formula  symmetry  case  measured  method  remark  result
C14 Laves phase Fe2Ti  -  ε_biax = -4.5% in the (0001) plane, all other strains zero  -  GGA-PBEsol  -  mean nearest-neighbour (NN) spacing 2.345 Å; shortest Ti nearest-neighbour distance 2.618 Å; longest Ti–neighbour distance in the first coordination sphere 2.803 Å
ZrZnP  P-62m  -  -  GGA-PBE  -  a-axis length 6.741 Å; unit-cell edge length c 3.703 Å; crystal density 6.412 g cm⁻³; mean nearest-neighbour (NN) spacing 2.553 Å; shortest Zn nearest-neighbour distance 2.523 Å; longest Zn–neighbour distance in the first coordination sphere 2.558 Å
HgK2SiSe4  I-4, No. 82  -  -  PBE+D3(BJ)+U  doubtful  mh* (harmonic average over directions) 2.147 m_e
RbBi2  Fd-3m  -1% biaxial strain in the (001) plane  -  GGA-PBE  doubtful: the k-mesh, or the interpolation on it, may be too coarse  DOS near EF (about ±0.2 eV) 0.660 states/eV per atom
lanthanum titanium trioxide  I4/mcm, No. 140  -  -  GGA-PBE  -  electronic density of states at the Fermi level N(EF) 0.506 states/eV per atom
Ga2BAl3N6  P31m  -1% biaxial strain in the (0001) plane  -  LDA  -  average electron effective mass 0.32 m_e
SnGeSSe  -  sheet, +2% uniaxial strain along a shortest lattice vector, other dimensions held  -  WC  doubtful  average electron effective mass 0.16 m_e
BiInAg  Imm2, No. 44  +1% [010] uniaxial strain  -  WC  -  average volume per atom 24 Å³/atom
otavite (cadmium carbonate)  R-3c, No. 167  -  -  CHGNet 0.3.0 (machine-learned potential)  -  C44 23.25 GPa; Poisson's ratio (Hill) 0.376; polycrystalline longitudinal sound velocity 4.818 km/s; polycrystalline shear wave velocity 2.152 km/s; Debye characteristic temperature from elastic data 314.8 K
SnMg2GeO6  R3, No. 146  -  -  rigid-ion Morse (force field)  -  VRH shear modulus G 78.94 GPa; Young's modulus (Voigt–Reuss–Hill average) 204.2 GPa; C11 328.6 GPa; C12 130.4 GPa; C13 85.11 GPa; C33 251.2 GPa
Sn2S2SeTe  P3m1, No. 156  -  -  LDA  -  DOS near EF (about ±0.2 eV) 0.487 states/eV per atom
In4PAs2Sb  P3m1, No. 156  P3m1 atomic arrangement with 40% mixed pairs  -  GFN1-xTB (tight binding)  -  energy relative to the P3m1 ordering with 20% unlike pairs 2.041 meV/atom
silicon carbide  P3m1, No. 156  -  SiC (cubic, F-43m): smallest direct gap 6.0 eV (300 K)  LDA  -  calculated Eg (direct) 2.889 eV
LiGaS2  P3m1  -  LiGaS2 (Pna21): volume 19.90 Å³/atom (diffraction)  GGA-PBEsol  doubtful  average volume per atom 20 Å³/atom
InGa2Sb2Bi  P3m1, No. 156  -  -  PET-OMAD-S (machine-learned potential)  -  average volume per atom 32 Å³/atom
HgPb2B2O6  R-3m, No. 166  -  -  GGA-PBE  doubtful  mh* (harmonic average over directions) 2.094 m_e
Zr3SnS8  -  sheet  -  r²SCAN  -  EA 6.5 eV
Pt4SSe4Te3  Pm  +3.6% shear strain between [010] and [001]  -  r2SCAN+D3(BJ)  doubtful  DOS near EF (about ±0.4 eV) 0.258 states/eV per atom
Sn4S7Se  P3m1  +4.5% uniaxial strain along [0001], other dimensions held  -  PBE+D3(BJ)  -  mean nearest-neighbour (NN) spacing 2.600 Å; shortest Se nearest-neighbour distance 2.689 Å; longest Se–neighbour distance in the first coordination sphere 2.689 Å
Ga3InSe3S  P3m1, No. 156  pressure: 1.5 GPa  -  rev-vdW-DF2  -  average volume per atom 24 Å³/atom
Nb2SrPbO6  P4/mmm, No. 123  -  -  LAK  doubtful: it includes the strain energy of another functional's geometry  ΔHf -2.6 eV/atom
HgZr2N2  P4mm, No. 99  -  -  PET-OMAD-S (machine-learned potential)  -  average volume per atom 19 Å³/atom
ScBN2  P3m1, No. 156  -  -  GGA-PBEsol  -  mh* (harmonic average over directions) 0.983 m_e
h-boron nitride  P63/mmc, No. 194  (0001)-plane biaxial strain: +1.2%  unstrained BN (h-BN, P63/mmc): band gap 5.9 eV (approximate)  PBE0@PBE  -  calculated bandgap 5.4 eV
In11Ni6Gd5  Cmmm, No. 65  -  -  PBE+U  -  average volume per atom 21 Å³/atom
Pb2SSe  P4/nmm  +2.25% shear strain between [100] and [001]  unstrained PbS0.5Se0.5 (alloy, Fm-3m): band gap 0.33 eV (300 K)  LDA (VWN)  -  calculated bandgap 0.2 eV
In2ClBr  -  isolated sheet, +3% in-plane biaxial strain  -  GGA-PBE  -  average electron effective mass 0.37 m_e
high-temperature hexagonal cesium copper trichloride  P63/mmc, No. 194  pressure: 3 GPa  CsCuCl3 (P6122) at ambient pressure: volume 26.94 Å³/atom (diffraction)  GGA-PBE  -  average volume per atom 25 Å³/atom
Pt2HfCo2  I4/mmm, No. 139  -  -  GGA-PBEsol  -  DOS near EF (about ±0.2 eV) 0.851 states/eV per atom; spin polarisation of the electronic states near the Fermi level -48.22 %; max. atomic spin moment ms 1.646 μ_B
Zr3GeO8  Pmmm, No. 47  -  -  rigid-ion Morse (force field)  without LO-TO splitting  maximum zone-center phonon frequency (no LO-TO splitting) 1015 cm^-1
NiCoO2  P2/m, No. 10  (010)-plane biaxial strain: -1%  -  CHGNet 0.3.0 (machine-learned potential)  -  average volume per atom 10 Å³/atom
Ba2SbPO6  Fm-3m  -  -  GGA-PBE  -  a-axis length 8.157 Å; crystal density 6.406 g cm⁻³; mean nearest-neighbour (NN) spacing 2.052 Å